First-principles data

Task: estimate the DFT (LDA) result for a 2D sheet of Cd3ZnBr8 (using the Cd3ZnCl8 cell parameters).
Answer: electron affinity 3.6 eV

Task: estimate the DFT-PBEsol result for Li2O (space group No. 224).
Answer: density 1.401 g/cm³, mean distance to the nearest neighbour 1.792 Å, lattice constant a 4.137 Å and mean distance from the Li site to its 2 nearest neighbours 1.792 Å
When Li2O (Fm-3m) is measured, the density is 2.023 g/cm³.

Q: What does DFT-PBEsol give for Cr4C3N (space group No. 221) (remark: not the ground state)?
A: The magnetic moment is 0.6 μB/atom.

Task: estimate the DFT-PBE result for Ca2CuS3 (space group No. 174).
Answer: density 2.401 g/cm³, mean distance to the nearest neighbour 2.398 Å, lattice constant a 6.827 Å, lattice constant c 4.110 Å and mean distance from the Ca site to its first shell of neighbours 2.802 Å

Task: estimate the PET-OMAD-S (machine-learned potential) result for 1T'-TaTe2 (remark: doubtful: it includes the strain energy of another functional's geometry).
Answer: formation energy -0.4 eV/atom

Q: What does Stillinger-Weber (force field) give for Cd2HgSeTe2 (space group No. 156)?
A: The volume is 32 Å³/atom.

Task: estimate the DFT-PBE result for Ti2NbCu3 (space group P3m1) (at 15 GPa).
Answer: density of states within about 0.2 eV of the Fermi level 0.947 states/eV per atom

Q: What does revTPSS give for Ga2Al3P4As (space group R3m) (on the lattice of In2Al3P4As)?
A: The electron effective mass is 0.12 m_e.

Task: estimate the PBE+U result for GdRh4B4 (space group No. 137).
Answer: volume 12 Å³/atom

Q: What does PET-OMAD-S (machine-learned potential) give for ScAlN2 (space group No. 164) (ε_biax = -0.75% in the (0001) plane)?
A: The volume is 10 Å³/atom.

Q: What does LAK give for cubic fluorite SnO2?
A: The volume is 11 Å³/atom.
When SnO2 (P42/mnm) is measured, the volume is 11.91 Å³/atom (diffraction).

Task: estimate the DFT-PBE result for Si (space group No. 206).
Answer: volume 18 Å³/atom
As measured, it has a volume of 18.26 Å³/atom (diffraction).

Task: estimate the PBE+D3 result for Al3Te4 (space group No. 227).
Answer: volume 28 Å³/atom

Q: What does PET-OMat-S (machine-learned potential) give for TaW2Mo2C5 (space group P3m1) (at 4.5 GPa)?
A: The volume is 11 Å³/atom.

Task: estimate the AM05 result for AgTlS (space group No. 62).
Answer: hole mass (harmonic mean over directions) 1.029 m_e

Q: What does PET-OMAD-S+D3(BJ) (machine-learned potential) give for Ga5As3Sb2 (space group No. 5)?
A: The formation energy is -0.2 eV/atom.